Tl3SbS3 (R3m): calculated and measured properties

Lattice constant c. Calculations give 7.364 Å with PBEsol, 7.511 Å with r2SCAN and 7.651 Å with PBE. In the lab it is 7.364 Å (diffraction).

Lattice constant a. Calculations give 9.788 Å with PBE, 9.37 Å with PBEsol and 9.678 Å with r2SCAN. In the lab it is 9.519 Å (diffraction).

Lattice thermal conductivity at 300 K. Calculations give 0.327 W/(m K) with r2SCAN and 0.355 W/(m K) with PBEsol. Experiment gives 0.42 W/(m K) (thermal conductivity, 300 K).

Band gap. Calculations give 1.08 eV with WC, 1.78 eV with r2SCAN, 1.46 eV with optB88-vdW, 1.68 eV with GW (G0W0 from PBEsol), 1.13 eV with PBEsol, 1.81 eV with rSCAN, 1.75 eV with HSE06@PBE, 1.82 eV with MS0, 1.21 eV with PBE, 1.76 eV with GW (G0W0 from PBE), 1.12 eV with LDA, 1.93 eV with HSE06, 2.66 eV with PBE0 and 1.65 eV with DD-RSH-CAM with spin-orbit coupling. Measurements give 1.48 eV (direct), 1.8 eV and 1.78 eV (optical spectroscopy).

Highest zone-center phonon (calculated without LO-TO splitting). Calculations give 322 cm⁻¹ with r2SCAN+rVV10, 308.6 cm⁻¹ with PBE, 322.8 cm⁻¹ with r2SCAN and 303.1 cm⁻¹ with PBEsol. Measurements give 326 cm⁻¹ (powder, 77 K, infrared absorption).

Electron mass. Calculations give 0.51 m_e with r2SCAN+rVV10, 0.371 m_e with PBE, 0.407 m_e with rSCAN, 0.58 m_e with r2SCAN, 0.275 m_e with PBEsol, 0.348 m_e with LDA and 0.271 m_e with WC. In the lab it is 0.12 m_e (10 K, from exciton line shapes in wavelength-modulated reflection).